crystal; symmetry; case; theory; remark; volume [Å³/atom]; observed
antiperovskite AlSc3C; Pm-3m, No. 221; -; SevenNet-0 (machine-learned potential); -; 18.4; -
TiZr2O6; P-3m1, No. 164; at p = 3 GPa; PET-MAD-S 1.6+D3(BJ) (machine-learned potential); -; 10.2; -
TiFeBiPbO6; Imm2, No. 44; (001) plane strained biaxially by +1%; GGA-PBEsol; -; 13.2; -
ordered Hf0.25Zr0.75O2; Amm2, No. 38; (001) plane strained biaxially by -3%; PET-MAD-S 1.6 (machine-learned potential); -; 10.7; -
ordered PdNiGe0.5Si1.5; Pm, No. 6; -; GGA-PBE; -; 14.0; -
In4P2NSb; R3m, No. 160; (0001) plane strained biaxially by -0.5%; r²SCAN; -; 24.9; -
ordered Hf0.25Ti0.75O2; Cm, No. 8; (001) plane strained biaxially by -1.5%; PET-OMAD-S (machine-learned potential); -; 12.3; -
AgNaS; Pnma, No. 62; at p = 2 GPa; LDA; -; 17.5; -
AlNiCo; P3m1, No. 156; -; EAM (force field); -; 11.7; -
ZnSiN2; P-6m2, No. 187; -; GGA-PBEsol; -; 10.0; -
Ru4Rh; R-3m, No. 166; -; PET-OMat-S (machine-learned potential); -; 13.9; -
ordered CdS0.25Se0.25Te0.5; Pm, No. 6; at p = 1.5 GPa; MACE-MPA-0 (machine-learned potential); -; 31.0; -
demicheleite-(I) (BiSI); Pnma; -1.5% uniaxial strain along [100]; r²SCAN+D3(BJ); -; 30.8; unstrained BiSI (Pnma): volume = 29.62 Å³/atom (diffraction)
Zr2WPtSi4; Pm; -; PET-OMat-S (machine-learned potential); -; 16.6; -
Sn2GeC; P-4m2, No. 115; at p = 4 GPa; PET-OMat-S (machine-learned potential); -; 21.5; -
BiAgSe2; P4/mmm, No. 123; -; PET-OMat-S (machine-learned potential); -; 25.5; BiAgSe2 (R-3m): volume = 24.77 Å³/atom (diffraction)
ZrSi5C6; P3m1; -; PET-OMAD-S (machine-learned potential); -; 11.3; -
Ni5PdPt3Fe3; Pm, No. 6; +0.5% axial strain in the [100] direction; EAM (force field); -; 12.2; -
Ga2LuLaO6; I-42m, No. 121; -; SevenNet-l3i5 (machine-learned potential); -; 11.5; -
RuGe; Pm-3m, No. 221; -; GGA-PBEsol; -; 13.5; -
wurtzite ZnTe; P63mc, No. 186; -; PET-OMat-S (machine-learned potential); -; 29.6; volume = 27.59 Å³/atom (diffraction)
PbHgBa; C2/m, No. 12; (001) plane strained biaxially by +4.5%; GGA-PBEsol; -; 34.0; -
ordered In0.5Al0.5P; P3m1, No. 156; +1% axial strain in the [1-100] direction; GFN1-xTB (tight binding); -; 24.1; -
NbP; I41md, No. 109; -; GGA-PBE; -; 16.0; -
Si4Ge3C; P-43m, No. 215; (001) plane strained biaxially by +3%; PET-MAD-S 1.6 (machine-learned potential); -; 18.6; -
InCd3; Immm, No. 71; -0.8% axial strain in the [100] direction; PET-MAD-S 1.6 (machine-learned potential); -; 23.4; -
SnHfSi2O8; Pm, No. 6; -; r²SCAN; -; 10.0; -
In3P2As; P3m1, No. 156; (0001) plane strained biaxially by +1.5%; PET-OMat-S+D3(BJ) (machine-learned potential); -; 27.1; -
MoW2NbSe8; Pmm2, No. 25; (010) plane strained biaxially by +0.75%; GFN1-xTB (tight binding); -; 18.9; -
CdSiMoO6; P312, No. 149; -; r²SCAN; -; 11.3; -
TiLa2O5; Pnma, No. 62; (010) plane strained biaxially by +2%; SevenNet-0 (machine-learned potential); -; 16.1; unstrained TiLa2O5 (Pnma): volume = 15.47 Å³/atom (diffraction)
TaFeBa2O6; P4/mmm, No. 123; (001) plane strained biaxially by -1.5%; GGA-PBE; not the ground state; 13.6; -